With r²SCAN, we obtain for Sn<sub>13</sub>Sr<sub>3</sub> [No. 38] a volume of 29.6 Å³/atom. In the lab, Ge(N2H6)F6·H2O (Pnma) shows a volume of 8.47 Å³/atom (diffraction). Calculations on Ge(N2H6)F6·H2O [Pnma] with r2SCAN+rVV10 yield a volume of 8.0 Å³/atom. Calculations on NiIn3Sn [C2/m] with r²SCAN yield a volume of 22.6 Å³/atom. Calculations on Ag2VSe4 [P-42m] with r2SCAN+rVV10 yield a volume of 27.0 Å³/atom. With r²SCAN, we obtain for Zn<sub>2</sub>AgMgSc<sub>4</sub> [No. 166] a volume of 19.9 Å³/atom. Calculations on K4BiH [Cmcm] with r2SCAN+rVV10 yield a volume of 34.4 Å³/atom. With r²SCAN, we obtain for ScCo4Ge6 [I-42m] a volume of 14.6 Å³/atom. Calculations on Ga<sub>7</sub>Cu<sub>4</sub>Sc<sub>3</sub> [No. 12] with r²SCAN yield a volume of 15.7 Å³/atom. Calculations on Pt<sub>4</sub>Pd<sub>4</sub>Co [No. 139] with r²SCAN yield a volume of 14.8 Å³/atom. With r²SCAN, we obtain for Pu<sub>3</sub>RbCs<sub>4</sub>O<sub>12</sub> [No. 139] a volume of 18.0 Å³/atom. With r2SCAN+U, we obtain for TiFe<sub>2</sub>Ba<sub>3</sub>O<sub>9</sub> [No. 164] a volume of 13.1 Å³/atom. Calculations on Sr3Co2Sn7 [Cmmm] with r²SCAN yield a volume of 25.6 Å³/atom. Calculations on ordered BaMg<sub>0.5</sub>Zn<sub>1.5</sub>Ag<sub>2</sub> [No. 115] with r²SCAN yield a volume of 24.0 Å³/atom. Calculations on ordered LaZn<sub>2</sub>Ge<sub>1.5</sub>Si<sub>0.5</sub> [No. 115] with r²SCAN yield a volume of 19.6 Å³/atom. In the lab, Gd2B5 (P21/c) shows a volume of 12.79 Å³/atom (diffraction). With r²SCAN, we obtain for Gd<sub>2</sub>B<sub>5</sub> [No. 14] a volume of 12.8 Å³/atom. Calculations on Pt<sub>5</sub>CaB<sub>2</sub> [No. 71] with r²SCAN yield a volume of 14.6 Å³/atom. Calculations on TaBr<sub>2</sub>Cl<sub>2</sub> [No. 71] with r2SCAN+rVV10 yield a volume of 26.6 Å³/atom. Calculations on HfCo8Zn3 [P3m1] with r²SCAN yield a volume of 12.5 Å³/atom. With r²SCAN, we obtain for Sc5Mg4Au [P4/mmm] a volume of 22.3 Å³/atom. In the lab, Yb5Fe4Al17Si6 (P4/mmm) shows a volume of 16.50 Å³/atom (296 K, diffraction). Calculations on Yb5Fe4Al17Si6 [P4/mmm] with r²SCAN yield a volume of 16.2 Å³/atom. With r²SCAN, we obtain for NiInSn [F-43m] a volume of 19.6 Å³/atom. With r2SCAN+rVV10, we obtain for BiCa<sub>3</sub>P [No. 12] a volume of 28.7 Å³/atom. With r2SCAN+U, we obtain for Co<sub>4</sub>MgP<sub>12</sub>O<sub>36</sub> [No. 1] a volume of 11.6 Å³/atom. With r²SCAN, we obtain for AlAg<sub>4</sub>Sc<sub>5</sub> [No. 123] a volume of 19.8 Å³/atom. Calculations on Zn<sub>3</sub>PtHf<sub>4</sub> [No. 25] with r²SCAN yield a volume of 18.2 Å³/atom. Calculations on LiNbO2F2 [P21/c] with r²SCAN yield a volume of 11.3 Å³/atom. Calculations on Ta<sub>2</sub>Ti<sub>4</sub>C<sub>3</sub>Sb<sub>3</sub> [No. 15] with r²SCAN yield a volume of 15.2 Å³/atom. Calculations on monoclinic In(SO4)(OH) [No. 15] with r²SCAN yield a volume of 11.9 Å³/atom. Calculations on Ni<sub>2</sub>MgO<sub>4</sub> [No. 8] with r2SCAN+U yield a volume of 9.9 Å³/atom. Calculations on Mo<sub>5</sub>Ta [No. 65] with r²SCAN yield a volume of 16.0 Å³/atom. Calculations on V<sub>2</sub>Cr<sub>2</sub>GaS<sub>8</sub> [No. 44] with r²SCAN yield a volume of 18.4 Å³/atom. With r2SCAN+rVV10, we obtain for CdPbRb<sub>2</sub>Br<sub>6</sub> [No. 225] a volume of 36.3 Å³/atom.